Calculated properties

compound & symmetry & functional & result \\
\hline
BeCN$_{2}$ & No. 70 & r2SCAN meta-GGA & average volume per atom 11.8 Å³ per atom \\
Pt$_{2}$Tl$_{2}$O$_{7}$ & No. 227 & the study of doping limits (r²SCAN, against HSE06's band edges) & p-type doping limit above the VBM 0.60 eV; E$_{CBM}$ − E$_{pin}$ for n-type doping -1.02 eV \\
Zn$_{5}$OS$_{4}$ & No. 1 & a hybrid's calculation of manganese's light (HSE06 ΔSCF on r²SCAN+U's structure, scaled to measurement) & emission energy E$_{em}$ of Mn²⁺ 2.22 eV \\
Zr5Sb3O & P63/mcm & r2SCAN meta-GGA & average volume per atom 19.6 Å³ per atom \\